Simulation summary

Task: estimate the AM05 result for tetragonal Ca₂Ir₄LiSi₃ in P-4m2, No. 115.
Answer: E_form -0.76 eV/atom

Q: What does PBEsol give for cubic PtO₂ in Pa-3, No. 205 (+2.4% (111) biaxial strain)?
A: The energy difference ΔE with respect to the unstrained lattice is 15.63 meV atom⁻¹ and the half-trace of the in-plane stress tensor (compression negative) is 10.62 GPa.

Q: What does PBEsol give for monoclinic Sn₆SSeTe₄ in Cm, No. 8?
A: The modulus of rigidity (Hill average) is 6.95 GPa, the Young's modulus (Voigt–Reuss–Hill average) is 18.07 GPa, the ν (Hill average) is 0.300, the speed of sound (longitudinal, polycrystalline) is 2.075 km s⁻¹, the aggregate shear-wave velocity VS is 1.108 km s⁻¹ and the Debye temperature ΘD from the average sound velocity is 115.3 K.

Task: estimate the LDA result for monoclinic Sn₂Cd₃Se₂Te₃ in C2/m, No. 12 (lattice fixed to that of Sn₂Ge₃Se₂Te₃).
Answer: N(E) within ~0.2 eV of EF 0.127 states/eV per atom

Q: What does r²SCAN give for tetragonal FePd₈ in I4/mmm, No. 139?
A: The net magnetic moment μ is 0.70 μ_B/atom.

Q: What does r²SCAN give for monoclinic Mn₂Co₂Al₇ in C2/m, No. 12 (-2% (001) biaxial strain)?
A: The cell volume per atom is 13.2 Å³ per atom.

Task: estimate the HSE06@PBE result for tetragonal MgSn₅O₆ in P4mm, No. 99.
Answer: calculated minimum direct energy gap 2.102 eV

As measured, SiS2 (I-42d) has a volume of 21.34 Å³/atom (diffraction).
Q: What does LDA give for cubic SiS₂ in Pa-3, No. 205?
A: The cell volume per atom is 15.1 Å³ per atom.

Q: What does MS1 give for tetragonal Ca₂Pd₄AgSb₃ in P-4m2, No. 115?
A: The calculated bandgap energy is 0.00 eV.

Task: estimate the r²SCAN+SOC result for hexagonal MnFeGe.
Answer: N(E) within ~0.2 eV of EF 0.908 states/eV per atom, maximum site-projected spin moment 3.564 μB and magnitude of the largest atomic orbital magnetic moment 0.067 μB

Task: estimate the HSE06 result for orthorhombic CsPo in Pbam, No. 55 (+1% (001) biaxial strain).
Answer: calculated bandgap energy 1.30 eV

Task: estimate the HSE06 result for tetragonal Sr₃Lu₂O₅Te in P4/mmm, No. 123 (lattice fixed to that of Sr₃Sc₂O₅Te).
Answer: average nearest-neighbor distance ⟨dNN⟩ 2.358 Å and mean bond length between the Lu site and its 5 nearest neighbours 2.086 Å

Task: estimate the r²SCAN result for HfO in I41md.
Answer: N(E) within ~0.2 eV of EF 0.147 states/eV per atom and average Fermi velocity 1.842 10⁵ m/s

Task: estimate the MACE-MPA-0 (machine-learned potential) result for Pd2Co3Ni2 in R3m (-3% biaxial strain in the (11-20) plane, other dimensions held).
Answer: energy difference ΔE with respect to the unstrained lattice 34.99 meV atom⁻¹ and half-trace of the in-plane stress tensor (compression negative) -16.45 GPa

Task: estimate the PBEsol+DMFT result for tetragonal PdIn₂F₅ in P4/mmm, No. 123.
Answer: largest long-lived d-shell local moment in the paramagnetic state 1.661 μB and largest instantaneous d-shell magnetic moment 1.741 μB

Q: What does PET-MAD-S 1.6 (machine-learned potential) give for hexagonal TiPtAl in P6₃/mmc, No. 194?
A: The cell volume per atom is 15.2 Å³ per atom.

Task: estimate the HLE16 result for C26H16Te2 in P2/c.
Answer: reciprocal of the direction-averaged inverse hole effective mass 3.299 m_e

Q: What does PET-OMat-S (machine-learned potential) give for tetragonal MnFe₃Ni₁₂ in P4/mmm, No. 123?
A: The lowest ω_opt(Γ) (< 0 if imaginary) is 87.74 cm-1.

Task: estimate the HSE06 result for cubic RhBiSe in P2₁3, No. 198.
Answer: calculated minimum direct energy gap 1.068 eV

Q: What does HSE06 give for ScGaSi2 in P-3m1?
A: The E_form is -0.29 eV/atom.

Task: estimate the PET-OMat-S (machine-learned potential) result for rhombohedral SrPtCuZn in R3m, No. 160.
Answer: lowest ω_opt(Γ) (< 0 if imaginary) 66.22 cm-1

Q: What does MACE-MPA-0 (machine-learned potential) give for tetragonal CoAg₆Al in P4/mmm, No. 123 (+2.25% (001) biaxial strain)?
A: The energy difference ΔE with respect to the unstrained lattice is 4.029 meV atom⁻¹ and the half-trace of the in-plane stress tensor (compression negative) is 1.562 GPa.

Q: What does HSE06+D3 give for rhombohedral La₂PbI₂ in R-3m, No. 166 (+1% biaxial (001) strain at constant perpendicular cell length)?
A: The strong-absorption edge at α = 10 × 10⁴ cm⁻¹ is 1.131 eV, the reflectivity at 589 nm is 24.19 %, the optical constant n at 589 nm is 2.416, the extinction coefficient at 589 nm is 1.038, the optical constant n at 193 nm is 1.633 and the extinction coefficient at 193 nm is 1.881.

Task: estimate the r²SCAN+rVV10 result for orthorhombic Ti₂Sb₂TeSe in Imm2, No. 44 (P = 1 GPa).
Answer: calculated bandgap energy 0.00 eV